r²SCANh predicts that K$_{4}$ScCr$_{2}$F$_{12}$ (space group Fdd2, No. 43) has an enthalpy of formation of -3.4 eV per atom.

HSE06 gives Pb$_{2}$CdO$_{2}$Cl$_{2}$ (space group C2/m, No. 12) an enthalpy of formation of -1.2 eV per atom.

r2SCAN predicts that Mn$_{2}$Se$_{3}$ (space group R3m, No. 160) has an enthalpy of formation of -0.7 eV per atom.

When VPt2 (Immm) is measured, the formation enthalpy is -111.6 kJ/mol, or -0.3856 eV/atom (direct synthesis calorimetry at 1473 K). r2SCAN gives MoPt2-type VPt2 (space group Immm) an enthalpy of formation of -0.6 eV per atom.

r²SCAN+rVV10 gives Cu2V3Cl8 (space group R-3m) an enthalpy of formation of -1.4 eV per atom.

r2SCAN predicts that LiBaSb (space group Pnma, No. 62) has an enthalpy of formation of -1.1 eV per atom.

r²SCAN+rVV10 gives Tl2HgO2 (space group R-3m) an enthalpy of formation of -0.6 eV per atom.

r2SCAN gives Cs2MgFe(CN)6 (space group Fm-3m) an enthalpy of formation of -0.4 eV per atom.

r2SCAN predicts that Ca$_{5}$Ir$_{2}$Ge (space group I4/mcm, No. 140) has an enthalpy of formation of -0.5 eV per atom.

In experiments on AsI3 (R-3), the formation enthalpy is -0.148 eV/atom (298 K). r²SCAN+D4 gives AsI3 (space group P-1) an enthalpy of formation of -0.2 eV per atom.

r²SCAN+rVV10 predicts that CdCN$_{2}$ (space group P$\bar{6}$m2, No. 187) has an enthalpy of formation of 0.0 eV per atom.

r²SCAN+rVV10 predicts that TaTe4I (space group P-1) has an enthalpy of formation of -0.3 eV per atom.